Simulation summary

compound & symmetry & case & theory & volume [Å³/atom] & experimental value \\
\hline
MgSnTe2 & #166 & P = 2 GPa & r²SCAN & 28.3 & - \\
BeAlB & #216 & - & PBEsol & 10.1 & - \\
tetragonal silicon disulfide & - & -1.5% strain applied along the [001] axis & r²SCAN & 22.3 & unstrained SiS2 (I-42d): volume 21.34 Å³/atom (diffraction) \\
scheelite-type BaWO4 & I41/a & -1% biaxial strain in the (001) plane & optB88-vdW & 16.6 & - \\
CdInAsS & #160 & - & PBEsol & 26.5 & - \\
SbB4P3As2 & #160 & P = 6 GPa & HSE06 & 14.3 & - \\
antimony(III) oxyfluoride (SbOF) & #166 & - & PBEsol & 15.2 & SbOF (Pnma): volume 16.62 Å³/atom (diffraction) \\
Ga2AlAsSb2 & #119 & - & LDA & 21.0 & - \\
AlB4N5 & #119 & P = 5 GPa & r2SCAN+D3(BJ)-ATM & 6.6 & - \\
Li2TlAsBr6 & R-3 & - & HSE06 & 31.5 & - \\
Y4Zr4PbSb3 & I4mm & - & HSE12s & 25.7 & - \\
MgSiO3 post-perovskite & Cmcm & -1% uniaxial strain along [010] & rigid-ion Morse (force field) & 8.6 & unstrained MgSiO3 (Pbca): volume 10.42 Å³/atom (diffraction) \\
ordered ZnTe0.25Se0.75 & #215 & - & r²SCAN & 24.1 & - \\
VIrGe & #216 & - & CAM-B3LYP & 16.2 & - \\
Y2PtO2 & #139 & - & AM05 & 16.8 & - \\
ruthenium tetroxide (RuO4) & #121 & - & LDA & 13.5 & - \\
zinc selenide (ZnSe) & #136 & - & PBEsol & 23.5 & ZnSe (F-43m): volume 22.76 Å³/atom (diffraction) \\
Rb2NaRhI5Br & #8 & - & LDA & 35.7 & - \\
Zr2InN MAX phase & - & (0001)-plane biaxial strain: +1.5% & r²SCAN & 17.8 & - \\
FrNiH & Cmcm & - & r²SCAN & 24.4 & - \\
TiSi5C6 & #156 & - & r²SCAN & 10.8 & - \\
Ba3Sb2O8 & #166 & (0001)-plane biaxial strain: +1.2% & HSE06 & 17.9 & - \\
TaWN2 & P31m & - & HSE06 & 11.0 & - \\
strontium telluride (SrTe) & #160 & - & rSCAN & 38.2 & - \\
calcium peroxide (CaO2) & #15 & - & r²SCAN & 12.8 & - \\
HfZr3Pd2 & P4mm & at 8 GPa & SevenNet-0 (machine-learned potential) & 19.0 & - \\
zirconium molybdate (ZrMo2O8) & #31 & (001)-plane biaxial strain: +0.8% & PBEsol & 18.2 & unstrained ZrMo2O8 (Pmn21): volume 17.87 Å³/atom (diffraction) \\
Si4C3Ge & #215 & P = 4 GPa & PBEsol & 12.3 & - \\
LiInGe2O6 & #146 & - & r²SCAN & 9.8 & - \\
SnPt2Se6 & #12 & - & r2SCAN+rVV10 & 23.5 & - \\
MgTe & F-43m & +0.8% biaxial strain in the (001) plane & r²SCAN & 33.9 & unstrained MgTe (P63mc): volume 32.42 Å³/atom (diffraction) \\
chalcopyrite zinc silicon arsenide & - & - & PBEsol & 21.4 & - \\